Formula	Symmetry	System	Method	Volume [Å3/atom]	measured
ZrNb3N5	Cm	-	r²SCAN	12	-
KTaB2O6	#36	-	PBEsol	15	-
Hf5C4N	#71	-	r²SCAN	12	-
Eu2Pa2O7	#227	-	r²SCAN	16	-
AuGa	#194	spin polarization neglected	r²SCAN	19	AuGa (Pnma): volume 17.14 Å³/atom (diffraction)
TiMoGe4	#180	-	r²SCAN	15	-
KCuCO3	#64	-	r²SCAN	14	-
LiIn4Al3As6Te2	#115	-	r²SCAN+rVV10	27	-
K5NaIn2NHS5	P1	-	r²SCAN	27	-
WO3	#184	-	r²SCAN	14	WO3 (P21/c): volume 13.22 Å³/atom (diffraction)
Hf2Zr2Tl2C3	#164	-	r²SCAN	17	-
ordered Mg0.5Cd0.5S	#155	-	HSE06	30	-